First-principles data

[HSE06 hybrid DFT] ordered TiGe0.5Si0.5 [P21/m], XPS Si 2p3/2 signal: binding energy from the Fermi level = 98.99 eV
[r2SCAN+rVV10 and r2SCAN] BiYTe3 [R3m]: strongest Raman line = 110 cm-1, strongest Raman line percent of area = 36, strongest Raman line efficiency = 45000 ×10⁻⁹ per cm per sr, total Raman efficiency = 120000 ×10⁻⁹ per cm per sr, mean electronic permittivity = 13.21
[r2SCAN meta-GGA] CaBa2B6O12 [R-3]: highest phonon frequency = 1542 cm-1, mean phonon frequency = 574 cm-1, Debye temperature of the mean phonon frequency = 1101 K, widest phonon gap = 185 cm-1, zero point energy = 106.7 meV/atom, isochoric specific heat at 298 K = 0.550 J/(g K)
[r2SCAN+rVV10] SrMn2Sb2 [P-3m1]: highest phonon frequency = 222 cm-1, highest longitudinal phonon frequency at gamma = 222 cm-1, mean phonon frequency = 127 cm-1, Debye temperature of the mean phonon frequency = 244 K, widest phonon gap = 0 cm-1, zero point energy = 23.7 meV/atom [observed: Debye temperature 242.5 K (trigonal CaAl2Si2-type, calorimetric, heat capacity)]